Simulation summary

When Vac_{Se}^{0} in WMoSeTe3 in P3m1 (24-atom cell, from the pure elements) is calculated with rev-vdW-DF2, the formation enthalpy is 3.45 eV.

When L12 Ni3Si is calculated with GGA-PBE, the cell length a is 3.505 Å. When it is measured, a = 3.506 Å.

When SiO2 in Pna21 is calculated with Tersoff (force field), the mean atomic volume is 15.7 Å3/atom. Experiment gives SiO2 (P3121) a volume of 12.56 Å³/atom (diffraction).

When a freestanding sheet of GeSb2Se4 in R3m (1 layer) is calculated with LDA, the cleavage energy Ecl is 0.34 J m⁻².

When AgP2 in P21/c is calculated with GGA-PBEsol, the cell length a is 6.139 Å, the b is 5.020 Å, the c-axis lattice parameter is 7.759 Å, the density is 5.146 g/cm3, the average nearest-neighbour interatomic distance is 2.282 Å and the conventional-cell β is 113.6 °. Experiment gives it a = 6.217, b = 5.059, c = 7.806 Å (on the paper's own axes) and a density of 5.01 g/cm³.

We ran r²SCAN on BaPbSr2Sn4O12 in I4/mmm and found that its density is 7.213 g/cm3, its average nearest-neighbour interatomic distance is 2.204 Å, its cell length a is 5.781 Å, its c-axis lattice parameter is 16.35 Å, its avg. distance from Ba to its 12 NNs is 2.916 Å and its avg. distance from Pb to its 12 NNs is 2.906 Å.

When the (110) surface of MnPdNiAl in P4mm (8.3 Å film) is calculated with WC (remark: doubtful: it includes the strain energy of another functional's geometry), the surface energy γ is 1.80 J m⁻².

When cubic spinel ZnIn2S4 is calculated with GGA-PBE, the electron band mass is 0.11 m_e.

When zincblende GaBi is calculated with GGA-PBEsol, the mean atomic volume is 31.7 Å3/atom.

When Al_{Sn} in Ag2InSn in P4/mmm (25% Al) is calculated with AM05, the average DOS within approximately ±0.4 eV of the Fermi level is 0.349 states/eV per atom.

When Ga2AsBi in R3m is calculated with GGA-PBEsol, the cell length a is 4.243 Å, the c-axis lattice parameter is 20.93 Å, the density is 6.463 g/cm3, the average nearest-neighbour interatomic distance is 2.538 Å and the min. internuclear distance is 2.466 Å.

When a freestanding sheet of TiSn2Se6 in R-3 (2 layers) is calculated with GGA-PBE (remark: doubtful), the average DOS within approximately ±0.2 eV of the Fermi level is 0.271 states/eV per atom.

We ran GGA-PBEsol on a (11-20) film of CaAlSi (about 10 Å thick (on the ordered crystal's own axes), with Sr for the outermost Ca) and found that its WF is 3.69 eV.

When Ru2Al3 in I4/mmm is calculated with GGA-PBEsol, the cell length a is 3.071 Å, the c-axis lattice parameter is 14.26 Å, the density is 6.989 g/cm3, the average nearest-neighbour interatomic distance is 2.538 Å and the min. internuclear distance is 2.512 Å.

We ran MACE-MPA-0 (machine-learned potential) on Na3LiSb2Nb2O12 in R3 and found that its bulk elastic modulus is 127 GPa.

We ran LDA on half-Heusler NiMnSb in F-43m and found that its average DOS within approximately ±0.2 eV of the Fermi level is 0.252 states/eV per atom, its mean Fermi velocity ⟨vF⟩ is 7.809 10⁵ m/s and its largest local magnetic moment (spin contribution) is 3.731 Bohr magnetons. Measurements on it find an ordered moment of 3.85 μB (half-Heusler, for Mn, spin moment only, XMCD sum rules).

We ran GGA-PBE on O_{i}^{0} in ordered Sc0.75Al0.25N in P4/mmm (32-atom cell, from the pure elements) (remark: doubtful: it includes the strain energy of another functional's geometry) and found that its formation enthalpy is -0.51 eV.

When a (110)-oriented surface of zincblende CdTe in F-43m (11.5 Å film) is calculated with HSE06@PBE, the calculated lowest direct band-gap energy E_dir is 2.014 eV. In the lab, bulk CdTe (zinc blende, F-43m) shows a band gap of 1.47 eV (298 K).

When a (110)-oriented surface of TaWMo2 in Fm-3m (4.5 Å film) is calculated with PW91, the WF is 4.64 eV.

We ran LDA (VWN) on Sb substituting for S (site 5 of 7) in W3NbS7Se in P3m1 (14.3% Sb) and found that its average DOS within approximately ±0.4 eV of the Fermi level is 0.351 states/eV per atom.

When the (10-10) surface of TiCrSe2 in P-3m1 (12.7 Å film) is calculated with GGA-PBE, the surface energy γ is 0.45 J m⁻².

We ran PBE+D3(BJ) on Se substituting for Te (site 4 of 5) in Y2Te5 in P21/m (1 in 20) and found that its cell length a is 4.319 Å, its b is 4.304 Å, its c-axis lattice parameter is 21.48 Å, its avg. dopant–NN distance (5 neighbors) is 3.134 Å and its per-atom volume change ΔV/V0 is -0.873 %.

When P_{Se} (next to 2 Pt and 1 V) in VPtSe2Te2 in Pm (1 in 8) is calculated with PBE+D3(BJ), the average DOS within approximately ±0.4 eV of the Fermi level is 0.483 states/eV per atom, the spin polarization ratio near the Fermi energy is 41.80 %, the total magnetization of the cell is 3.827 Bohr magnetons and the largest local magnetic moment (spin contribution) is 1.058 Bohr magnetons.

We ran rev-vdW-DF2 on CdSnBr4 in C2/m and found that its cell length a is 12.77 Å, its b is 4.129 Å, its c-axis lattice parameter is 7.321 Å, its density is 4.835 g/cm3, its average nearest-neighbour interatomic distance is 2.848 Å and its conventional-cell β is 101.3 °.